{"compound": "orthorhombic C₂H₃As", "space_group": "Cmc2₁, no. 36", "method": "HSE06+D3", "ρ_calc [g cm⁻³]": 1.857, "average nearest-neighbor distance [Å]": 1.247, "a-axis length [Å]": 6.626, "b-axis lattice constant [Å]": 5.858, "unit-cell edge length c [Å]": 9.398, "mean distance between the As site and its first-shell neighbors [Å]": 1.654}
{"compound": "monoclinic C₁₁H₇N", "space_group": "P2₁, no. 4", "system": "+2.25% biaxial strain in the (001) plane", "method": "r²SCAN+D3(BJ)", "longest H bond length in the first coordination shell [Å]": 1.085}
{"compound": "6H-SZn", "system": "-1% biaxial strain in the (10-10) plane", "method": "r²SCAN", "energy relative to the unstrained structure [meV atom⁻¹]": 1.917, "⟨σ_∥⟩ (tension positive) [GPa]": -1.446}
{"compound": "orthorhombic Hf₄Mn", "space_group": "Ibam, no. 72", "system": "+1% biaxial strain in the (001) plane", "method": "GGA-PBEsol", "a-axis length [Å]": 5.838, "b-axis lattice constant [Å]": 12.77, "unit-cell edge length c [Å]": 5.276, "ρ_calc [g cm⁻³]": 12.99, "average nearest-neighbor distance [Å]": 2.649, "shortest Hf–neighbor distance in the first coordination shell [Å]": 2.567}
{"compound": "cubic AlH₆LiRb₂", "space_group": "Fm-3m, no. 225", "method": "DSH", "calculated E_g (direct) [eV]": 4.920, "optical transition energy (median) [eV]": 9.005}
{"compound": "orthorhombic Ni₄PtRuSi₆", "space_group": "Pmm2, no. 25", "method": "OFR2", "mean density of states in a window of roughly ±0.4 eV centred on E_F [states/eV per atom]": 0.248}
{"compound": "monoclinic CH₇N₇O₄", "space_group": "Pc, no. 7", "system": "at 2 GPa", "method": "LAK", "conduction-band effective mass [m0]": 4.05}
{"compound": "Sc5PdIn4", "space_group": "P4/mmm", "method": "HSE", "remark": "doubtful: it includes the strain energy of another functional's geometry", "ΔH_f [eV atom⁻¹]": -0.6}
{"compound": "monoclinic C₆Cl₄Ru₂S₆", "space_group": "C2/m, no. 12", "system": "at 2 GPa", "method": "r²SCAN+rVV10", "ρ_calc [g cm⁻³]": 2.436, "average nearest-neighbor distance [Å]": 1.765, "mean distance between the S site and its first-shell neighbors [Å]": 1.523}
{"compound": "LaYFe2CGe2", "space_group": "Cm", "system": "+1% uniaxial strain along [100]", "method": "r²SCAN", "longest La bond length in the first coordination shell [Å]": 2.722, "⟨ε_⊥⟩ [%]": -0.184}
{"compound": "γ-O₂Te", "experiment": "volume 15.23 Å³/atom (diffraction)", "method": "HSE", "volume [Å³/atom]": 16}
{"compound": "8H-CSi", "system": "-0.8% biaxial strain in the (11-20) plane", "experiment": "unstrained CSi (8-layer polytype, P63mc): volume 10.34 Å³/atom (diffraction)", "method": "LDA", "volume [Å³/atom]": 10}
{"compound": "trigonal N₄Sc₂Ti₃", "space_group": "P-3m1, no. 164", "method": "optPBE-vdW", "volume [Å³/atom]": 11}
{"compound": "monoclinic HfPt₂Se₈Sn", "space_group": "C2/m, no. 12", "method": "r²SCAN+rVV10", "volume [Å³/atom]": 24}
{"compound": "trigonal Ga₂Mg₂S₂Se₃", "space_group": "P-3m1, no. 164", "method": "r²SCAN+D3(BJ)", "bulk elastic modulus [GPa]": 38}
{"compound": "tetragonal MnSe₈Ti", "space_group": "P422, no. 89", "method": "r²SCAN+rVV10", "calculated energy band gap [eV]": 0.0}
{"compound": "triclinic As₂Cd₂O₇", "space_group": "P-1, no. 2", "system": "on the lattice of Mg2As2O7", "method": "HSE", "strong optical absorption onset E_onset at 10 μm⁻¹ [eV]": 5.469, "optical reflectance for 589 nm light [%]": 9.037, "real refractive index (589 nm)": 1.860, "k at 589 nm": 0.000, "real refractive index (193 nm)": 2.138, "k at 193 nm": 0.345}
{"compound": "monoclinic Al₇Ba₂Ir₂Tl", "space_group": "P2/m, no. 10", "method": "r²SCAN", "volume [Å³/atom]": 22}
{"compound": "tetragonal Pb₂Y", "space_group": "I4₁/amd, no. 141", "experiment": "Pb2Y (Cmcm): volume 27.77 Å³/atom (diffraction)", "method": "LDA", "volume [Å³/atom]": 29}
{"compound": "monoclinic AlBaO₆Ti₂", "space_group": "Cm, no. 8", "system": "+2% uniaxial strain along [001], other dimensions held", "method": "r²SCAN", "net magnetic moment μ [μB per atom]": 0.1}
{"compound": "rhombohedral LiS₃Ta", "space_group": "R3c, no. 161", "method": "GGA-PBEsol", "volume [Å³/atom]": 19}
{"compound": "Sc2MnCuCd4", "space_group": "Amm2", "method": "PBEsol+DMFT", "maximum PM-phase persistent d-shell moment [Bohr magnetons]": 3.213, "maximum instantaneous local moment of a d shell [Bohr magnetons]": 3.403}
{"compound": "orthorhombic As₃BiGa₄", "space_group": "Amm2, no. 38", "system": "Imm2 order", "method": "GGA-PBEsol", "volume [Å³/atom]": 25}
{"compound": "C16H30Si2", "space_group": "P-1", "system": "at 0.5 GPa", "method": "r²SCAN+D4", "calculated E_g (direct) [eV]": 3.993}